Hg$_{2}$CdTe$_{3}$ (space group Imm2) | r²SCAN+rVV10 | compression modulus: 43 GPa
Zr3Ti2Si3 (space group P63/mcm) | PBEsol | compression modulus: 144 GPa
Ti$_{2}$WRh$_{9}$ (space group R3m) | r2SCAN | compression modulus: 271 GPa
B1 tantalum monocarbide | LDA | compression modulus: 361 GPa [experiment: bulk modulus = 344 GPa (room-temperature experiment of Brown et al. 1966)]
BaSrTa$_{2}$O$_{7}$ (space group Cmcm) | r²SCAN+rVV10 | compression modulus: 136 GPa
trirutile-type magnesium tantalate | r²SCAN+rVV10 | compression modulus: 200 GPa [experiment: bulk modulus = 205.8 GPa (powder, high-pressure synchrotron X-ray diffraction)]
Ba$_{3}$Sb$_{2}$S$_{7}$ (space group C2/c) | r²SCAN+rVV10 | compression modulus: 29 GPa
Sc$_{3}$TaN$_{4}$ (space group R$\bar{3}$m) | r2SCAN | compression modulus: 245 GPa
Rh3Zn5 (space group Cmmm) | r2SCAN | compression modulus: 168 GPa
Mo$_{3}$Zn$_{2}$N (space group P4$_{1}$32) | r²SCAN+rVV10 | compression modulus: 249 GPa
CuAu$_{6}$Zn$_{2}$ (space group P4$_{2}$/mnm) | r2SCAN | compression modulus: 146 GPa
Sc4SeS2 (space group Cmcm) | r2SCAN | compression modulus: 94 GPa
vacancy-ordered double perovskite potassium hexachlorotitanate (space group Fm$\bar{3}$m) | r²SCAN+rVV10 | compression modulus: 21 GPa
Rh$_{5}$Si$_{3}$ (space group Pbam) | r2SCAN | compression modulus: 209 GPa
Ga7AlAs8 (space group F-43m) | r2SCAN | compression modulus: 73 GPa
Tl$_{3}$Mo$_{10}$O$_{30}$ (space group C2/m) | r2SCAN | compression modulus: 51 GPa
Li2VO3 (space group Cmcm) | r²SCAN+U | compression modulus: 94 GPa
defect chalcopyrite zinc gallium selenide | r²SCAN+rVV10 | compression modulus: 48 GPa [experiment: ZnGa2Se4 (defect stannite, I-42m): bulk modulus = 47 GPa (powder, 300 K, high-pressure X-ray diffraction)]
CeNiZn (space group P$\bar{6}$2m) | r2SCAN | compression modulus: 86 GPa
Sn$_{15}$RuTe$_{16}$ (space group R3m) | r²SCAN+rVV10 | compression modulus: 40 GPa
Ga$_{2}$Al$_{4}$O$_{9}$ (space group P$\bar{3}$c1) | r2SCAN | compression modulus: 249 GPa
Cs$_{2}$Gd$_{6}$N$_{2}$Te$_{7}$ (space group C2/m) | r²SCAN+rVV10 | compression modulus: 35 GPa
Sc$_{2}$GaAs (space group Cmcm) | r²SCAN+rVV10 | compression modulus: 86 GPa
Cu$_{2}$SiSeS$_{2}$ (space group Cmc2$_{1}$) | r2SCAN | compression modulus: 82 GPa